DFT results

## MnPtSi (space group F-43m)
SevenNet-l3i5 (machine-learned potential) results
mean atomic volume: 17.0 Å³/atom

## Nb2HfN3 (space group P-3m1)
DFT-r2SCAN results
density of states within about 0.2 eV of the Fermi energy: 0.416 states/eV per atom

## Ni2KSe2 (space group I4/mmm)
DFT-PBEsol results
mean atomic volume: 19.3 Å³/atom
expt.: volume 20.49 Å³/atom (diffraction)

## zincblende ZnSe
DFT-PBE results
heat of formation: -0.71 eV per atom
expt.: formation enthalpy -38 kcal/mol (298 K)

## LiBaGaF6 (space group P312)
DFT-PBE results
compression modulus: 50 GPa

## ZrTe2 (space group P-3m1)
DFT (LDA) results
remark: without LO-TO splitting
highest-frequency Γ mode without LO–TO splitting: 223 cm-1

## ordered Zr0.25Hf0.75O2 (space group P2/m)
DFT (LDA) results
harmonic average of the effective mass of holes over crystal directions: 1.910 mₑ
Hill-averaged shear modulus G_H: 105.6 GPa
E_Hill: 276.1 GPa
VRH Poisson's ratio: 0.307
longitudinal sound speed in the polycrystalline material: 6.651 km s⁻¹

## LiRuIn2 (space group Fm-3m), +3% biaxial strain in the (110) plane
DFT-PBEsol results
remark: without LO-TO splitting
highest-frequency Γ mode without LO–TO splitting: 366 cm-1

## Ru3Sb (space group Pm-3m)
DFT-r2SCAN results
calculated E_g: 0.00 eV

## TiO2 (space group P1)
DFT-PBEsol results
crystal density: 1.787 g/cm^3
average nearest-neighbor distance: 1.811 Å
lattice parameter a: 5.532 Å
b: 8.047 Å
c lattice constant: 8.057 Å
mean bond length between the Ti site and its 4 nearest neighbours: 1.812 Å
expt.: TiO2 (tetragonal): density 4.27 g/cm³

## ordered WSe0.25S1.75 (space group Cm), -1.6% biaxial strain in the (100) plane
PBE+D3(BJ) results
d_max from W to its first coordination shell: 2.523 Å
ε_zz (z normal to the (100) plane): 0.540 %

## beta-Si3N4 (space group P63/m), at 4 GPa, started as P63
rSCAN results
remark: doubtful: it includes the strain energy of another functional's geometry
enthalpy relative to the I-43d phase: -79.16 meV per atom

## TaSiGe2 (space group R3m)
DFT-PBEsol results
density of states within about 0.2 eV of the Fermi energy: 0.653 states/eV per atom
average Fermi velocity: 2.895 10⁵ m/s

## W (space group Im-3m)
DFT-PBEsol results
lattice parameter a: 3.155 Å
crystal density: 19.44 g/cm^3
average nearest-neighbor distance: 2.732 Å
shortest W–neighbor distance in the first coordination shell: 2.732 Å
d_max from W to its first coordination shell: 2.732 Å
expt.: a = 3.165 Å (powder, X-ray diffraction standard value), density 19.26 g/cm³ (polycrystal, drawn wire, annealed at 1525-2500 C)

## AlLiCs2I6 (space group P4/mmm)
DFT-PBEsol results
mean atomic volume: 38.2 Å³/atom

## ScZnInO4 (space group R3m), +3% biaxial strain in the (0001) plane, other dimensions held
DFT (LDA) results
energy difference ΔE with respect to the unstrained lattice: 27.62 meV per atom
direction-averaged in-plane stress σ_ip (positive for tension): 11.15 GPa

## Pd2Si (space group P63/mmc)
DFT (LDA) results
mean atomic volume: 13.6 Å³/atom
expt.: Pd2Si (P-62m): volume 13.94 Å³/atom (diffraction)

## NiCo2Ir (space group Pmmm), +2.4% shear strain between [010] and [001]
MACE-MPA-0 (machine-learned potential) results
remark: not the ground state
energy difference ΔE with respect to the unstrained lattice: 3.396 meV per atom
shear stress τ: 3.767 GPa

## FePt (space group Pm-3m)
r2SCAN+rVV10 results
remark: not the ground state
magnetic moment per atom: 1.83 μB per atom
expt.: FePt (L1_0, P4/mmm): saturation moment per atom 1.7 μB (approximate value, magnetometry)

## TiMo2WSe8 (space group P-6m2)
vdW-DF-cx results
remark: doubtful: it includes the strain energy of another functional's geometry
heat of formation: -0.74 eV per atom

## GeZrO4 (space group P21/m), +2% uniaxial strain along [010]
rigid-ion Morse (force field) results
remark: doubtful: it relaxed to a cell whose proportions differ from the given one's by over 8%
energy difference ΔE with respect to the unstrained lattice: 3.560 meV per atom
axial stress under uniaxial loading (tensile positive): 4.689 GPa

## ordered Hf0.5Ti0.5O2 (space group Cmmm), on the lattice of GeTiO4
DFT-PBEsol results
minimum optical phonon frequency ω_min at the Γ point (imaginary modes negative): -161.8 cm-1

## Nb2CN (space group Pmm2), +1% biaxial strain in the (100) plane
DFT-PBE results
mean atomic volume: 11.4 Å³/atom

## Zr4S5Se3, sheet, +1.6% biaxial strain in its plane
DFT-r2SCAN results
remark: doubtful
electron band mass: 0.50 mₑ